Q: What does r2SCAN meta-GGA give for InGa2Sc3N6 (Amm2) (+2% biaxial strain in the (001) plane, other dimensions held)?
A: The reciprocal of the direction-averaged inverse hole effective mass is 0.179 m_e, the energy relative to the unstrained structure is 10.64 meV/atom and the average in-plane stress (σxx + σyy)/2 (tensile > 0) is 6.621 GPa.

Task: estimate the DFT-LDA result for SrMoFeP2 (I-4m2) (ferromagnetic alignment).
Answer: volume 17.2 Å³/atom

Q: What does HSE06 hybrid DFT give for Ca3SrNb2O9 (P-3m1) (remark: doubtful)?
A: The reciprocal of the direction-averaged inverse hole effective mass is 1.785 m_e.

Task: estimate the r2SCAN meta-GGA result for La3CdO4 (Pm-3m).
Answer: volume 16.8 Å³/atom

Q: What does DFT (PBEsol) give for marcasite iron disulfide (-1.2% [010] uniaxial strain)?
A: The me* is 1.48 m_e.

Q: What does HSE06 hybrid DFT give for LiMgAg2Au3 (C2)?
A: The calculated band gap Eg is 0.00 eV.

Task: estimate the HSE06 hybrid DFT result for Mg6S5Se (C222).
Answer: calculated direct band gap 4.268 eV

Task: estimate the r2SCAN meta-GGA result for Rb2CuNiCl6 (P-3m1) (-1% (0001) biaxial strain).
Answer: a-axis lattice constant 6.890 angstrom, lattice parameter c 5.922 angstrom, ρ 3.450 g/cm^3, avg. NN distance rNN 2.613 angstrom, shortest Cl–neighbor distance in the first coordination shell 2.402 angstrom and maximum first-shell bond length around chlorine 2.424 angstrom

Q: What does r²SCAN+rVV10 give for 1T-titanium diselenide (+1.5% [11-20] uniaxial strain)?
A: The density of electronic states g(E) within roughly 0.2 eV on either side of the Fermi level is 0.226 states/eV per atom and the mean Fermi velocity ⟨vF⟩ is 3.132 10⁵ m/s.

Task: estimate the DFT (PBEsol) result for Cr3FeCo4 (I4/mmm) (-3% biaxial strain in the (001) plane) (remark: doubtful).
Answer: a-axis lattice constant 3.357 angstrom, lattice parameter c 14.31 angstrom, ρ 9.222 g/cm^3, avg. NN distance rNN 2.373 angstrom, shortest Cr–neighbor distance in the first coordination shell 2.373 angstrom and maximum first-shell bond length around chromium 2.478 angstrom

Task: estimate the r²SCAN-L result for Ga3Sb2 (R-3m).
Answer: calculated band gap Eg 0.00 eV

Q: What does HSE06 hybrid DFT give for ZnRh7 (Fm-3m)?
A: The wavenumber of the lowest-lying optical phonon at the Brillouin zone centre (negative if imaginary) is 118.0 cm-1.

Q: What does r²SCAN+D3(BJ) give for Si2H4O2SSe (Pc) (under an applied pressure of 2 GPa)?
A: The volume is 12.7 Å³/atom.

Task: estimate the DFT (PBEsol) result for UNiGa5 (P4/mmm) (remark: not the ground state; doubtful).
Answer: maximum local spin moment 0.764 μB

Task: estimate the PET-OMat-S (machine-learned potential) result for Hf2NbSn (Cmcm).
Answer: arithmetic mean of the Voigt and Reuss shear moduli 51.17 GPa, polycrystalline Young's modulus (Hill) 134.8 GPa, Poisson's ratio (Voigt–Reuss–Hill average) 0.317, vL (polycrystal) 4.099 km s⁻¹, polycrystalline shear wave velocity 2.121 km s⁻¹ and θD^el 257.2 K

Task: estimate the DFT (PBEsol) result for RbLaO2 (R-3m).
Answer: ρ 5.517 g/cm^3, avg. NN distance rNN 2.576 angstrom, a-axis lattice constant 3.711 angstrom, lattice parameter c 19.41 angstrom and ⟨d⟩ from the La site to its 6 NNs 2.445 angstrom
Experiment gives RbLaO2 (R-3m) a = 3.739, c = 19.64 Å (diffraction).